Computed values

Compound, Symmetry, System, Method, Remark, Highest Γ-point phonon frequency [1/cm], experimental value
ordered Ba0.5Ca0.5S, No. 166, -, PET-MAD-S 1.6 (machine-learned potential), without LO-TO splitting, 253, -
monoclinic NiWO4, -, "+1.5% biaxial strain parallel to (010), zero out-of-plane strain", DFT-PBEsol, not the ground state; without LO-TO splitting, 811, "unstrained NiWO4 (monoclinic wolframite, P2/c): highest zone-centre phonon = 892 cm⁻¹ (single crystal, 300 K, polarized Raman scattering)"
PbSe2, No. 140, -, DFT (LDA), without LO-TO splitting, 261, -
ZnPb3O4, No. 25, -, DFT (LDA), without LO-TO splitting, 527, -
r-BN, -, under uniaxial strain of +1% in the [11-20] direction, rev-vdW-DF2, without LO-TO splitting, 1328, "unstrained BN (rhombohedral, ABC stacking, R3m): highest zone-centre phonon = 1366 cm⁻¹ (powder, Raman spectroscopy)"
Cs3Au2I, No. 71, under uniaxial strain of -1% in the [001] direction, PET-OMat-S (machine-learned potential), without LO-TO splitting, 70, -
MgRuGa, No. 47, "(100) biaxial strain, ε = +2.4%", DFT-HSE06, without LO-TO splitting, 291, -
C15 NbCo2, No. 227, under uniaxial strain of +2% in the [111] direction, DFT-r2SCAN, without LO-TO splitting, 354, -